Calculations on InGeP (P3m1) (+1.5% biaxial strain in the (0001) plane) with SG4 yield an average volume per atom of 25.0 A^3/atom. With DFT (PBEsol), we obtain for La6CuAuAl6Si4 (P-62m, No. 189) (+3% isotropic strain within the (0001) plane) an average volume per atom of 22.4 A^3/atom. With PET-MAD-S 1.6 (machine-learned potential), we obtain for YCoZn4 (F-43m, No. 216) an average volume per atom of 15.3 A^3/atom. Calculations on MnPtRh2 (P4/mmm, No. 123) (at a pressure of 2.5 GPa) with HSE06 hybrid DFT yield an average volume per atom of 14.1 A^3/atom. With r2SCAN+D3(BJ), we obtain for GeH4 (C2/c, No. 15) (at a pressure of 2 GPa) an average volume per atom of 10.4 A^3/atom. Calculations on Sc5AlGaN7 (R3m) with PET-OMat-S (machine-learned potential) yield an average volume per atom of 10.8 A^3/atom. With DFT (PBEsol), we obtain for Ta8W (I4/mmm) an average volume per atom of 17.5 A^3/atom. With MACE-MPA-0 (machine-learned potential), we obtain for Lu2ScNbO7 (Cm, No. 8) an average volume per atom of 15.5 A^3/atom. With PET-MAD-S 1.6 (machine-learned potential), we obtain for Pb3Zn2Te5 (R-3m) an average volume per atom of 30.0 A^3/atom. Calculations on Zr2Ag2ZnF14 (C2/m, No. 12) with DFT (PBEsol) yield an average volume per atom of 14.4 A^3/atom. With DFT (PBEsol), we obtain for BaTa4O6 (P4/mmm) an average volume per atom of 12.9 A^3/atom. Calculations on cubic Laves phase ZrFe2 with DFT (PBEsol) yield an average volume per atom of 13.8 A^3/atom. In the lab, it shows a volume of 14.83 Å³/atom (diffraction). With PET-OMat-S (machine-learned potential), we obtain for In3GaAs2Sb2 (Amm2, No. 38) (-1% isotropic strain within the (010) plane) an average volume per atom of 31.0 A^3/atom. With DFT (PBEsol), we obtain for Mn2Fe2PtNi3 (C2/m, No. 12) an average volume per atom of 11.6 A^3/atom. With PET-MAD-S 1.6 (machine-learned potential), we obtain for InAlB2P4 (P3m1) (-1.5% biaxial strain in the (0001) plane) an average volume per atom of 16.5 A^3/atom. With DFT (PBEsol), we obtain for Ca3GeO5 (P-43m) (-1.5% biaxial strain in the (001) plane) an average volume per atom of 14.1 A^3/atom.